DFT results

[GW (G0W0 from PBEsol)] gallium(II) selenide (GaSe) (space group Cm): computed VBM–CBM gap = 1.3 eV; vs lab value: GaSe (P-6m2): band gap = 2.0 eV (300 K)
[M05] orthorhombic magnesium silicon nitride, -2.4% axial strain in the [100] direction: computed lowest direct bandgap = 7.387 eV; vs lab value: MgSiN2 (Pna21): smallest direct gap = 6.35 eV (film, optical transmittance)
[PBEsol] Sr2ZrAlO6 (space group Fm-3m): mean density of states in a window of roughly ±0.2 eV centred on EF = 0.459 states/eV per atom, shear modulus (VRH average) = 87.85 GPa, E_VRH = 223.3 GPa, stiffness matrix element C11 = 299.7 GPa, stiffness matrix element C12 = 93.49 GPa, stiffness matrix element C44 = 78.94 GPa
[r2SCAN] CsSnP (space group R3m): ΔEf = -0.4 eV atom⁻¹
[r2SCAN] CrC2 (space group P6/mmm) (remark: not the ground state): ΔEf = 0.9 eV atom⁻¹
[optB86b-vdW] NbF2Cl2 (space group P2/c), under an applied pressure of 4.5 GPa: mean density of states in a window of roughly ±0.2 eV centred on EF = 0.983 states/eV per atom
[r2SCAN] macedonite (lead titanium oxide), -1% axial strain in the [100] direction (remark: doubtful: two programs disagree under PBEsol): lattice parameter c = 4.544 angstrom, minimum distance from O to its nearest neighbors = 1.741 angstrom; vs lab value: unstrained PbTiO3 (tetragonal, P4mm): a = 3.897, c = 4.144 Å
[RPA@r2SCAN] PNSe (space group P3_2): ΔEf = 0.1 eV atom⁻¹
[r2SCAN] Ru2SrO6 (space group P-31m), (0001) in-plane biaxial strain of -4.5%: lowest q = 0 optical phonon frequency ν_opt (minus sign if imaginary) = 116.1 cm⁻¹
[PBEsol] Cu2In (space group Cmcm), +1.5% biaxial strain in the (001) plane: computed VBM–CBM gap = 0.0 eV
[EAM (force field)] CoPd2Al3 (space group P-3m1): atomic volume = 15 Å³/atom
[PBEsol] Mo2Ti2C3 (space group C2/m) (remark: without LO-TO splitting): highest-frequency Γ mode without LO–TO splitting = 733 cm⁻¹
[LDA] W2Nb (space group Fd-3m): computed VBM–CBM gap = 0.0 eV
[PBEsol] CuAuZr2 (space group Pmm2): atomic volume = 18 Å³/atom
[r2SCAN+D3(BJ)] TiZrHfSe6 (space group P3m1): atomic volume = 24 Å³/atom
[LDA] InAuMg2 (space group Fm-3m): atomic volume = 19 Å³/atom
[PBEsol] MoW2C3 (space group Cm): lowest q = 0 optical phonon frequency ν_opt (minus sign if imaginary) = 191.3 cm⁻¹, electron-phonon coupling strength λ = 0.161, electronic mean free path at T = 300 K = 23.59 nm
[r2SCAN] Zn3SeTeS (space group Cc): average electron effective mass = 0.14 m_0
[PET-OMat-S (machine-learned potential)] InAlW2O8 (space group Cm) (remark: doubtful: it relaxed to a cell whose proportions differ from the given one's by over 8%): shear modulus (VRH average) = 94.34 GPa, E_VRH = 244.1 GPa, frequency of the highest optical mode at Γ in the computed cell = 793.5 cm⁻¹, E_mix (ref. WAlO4 and WInO4, both C2/m) = 8.132 meV atom⁻¹, Poisson's ratio from the Hill-averaged bulk and shear moduli = 0.294, isotropic aggregate VP = 6.505 km s⁻¹
[LDA] AlGaAs2 (space group Pmm2), constrained to the GaAlP2 lattice: computed VBM–CBM gap = 1.1 eV
[HISS] Mg2Y2Cu2As3P (space group Cm): computed lowest direct bandgap = 1.077 eV
[HSE06] Cu3Ru2 (space group I4/mmm): computed VBM–CBM gap = 0.0 eV
[Tersoff (force field)] Si3C (space group R3m), under an applied pressure of 10 GPa: atomic volume = 14 Å³/atom
[PET-OMat-S (machine-learned potential)] TiZrNi2O6 (space group R3): atomic volume = 11 Å³/atom
[MACE-MPA-0 (machine-learned potential)] Au5YAs (space group P4/mmm): shear modulus (VRH average) = 7.04 GPa, E_VRH = 20.51 GPa, stiffness matrix element C11 = 94.41 GPa, stiffness matrix element C12 = 79.51 GPa, stiffness matrix element C13 = 71.50 GPa, stiffness matrix element C33 = 91.46 GPa
[rev-vdW-DF2] MoTa2N3 (space group R32): mean density of states in a window of roughly ±0.2 eV centred on EF = 0.394 states/eV per atom
[optB88-vdW] Ga3AgBa (space group I4mm), (001) in-plane biaxial strain of +2.4%: avg. in-plane stress (+ = tension) = 1.396 GPa
[r2SCAN] Cu4Zr3Ge2 (space group P-62m): atomic volume = 16 Å³/atom
[PET-OMAD-S (machine-learned potential)] Al2In2AsSb3 (space group P3m1) (remark: without LO-TO splitting): highest-frequency Γ mode without LO–TO splitting = 337 cm⁻¹
[vdW-DF] VNbZrN3 (space group P-3m1) (remark: doubtful: it includes the strain energy of another functional's geometry): ΔEf = -1.4 eV atom⁻¹
[HSE06] Zn5In2S8 (space group I-4m2): computed VBM–CBM gap = 2.6 eV; vs lab value: Zn5In2S8 (hexagonal): band gap = 2.84 eV
[LDA] Ti3HfSi2C6 (space group P3m1), (0001) in-plane biaxial strain of +0.75%: atomic volume = 12 Å³/atom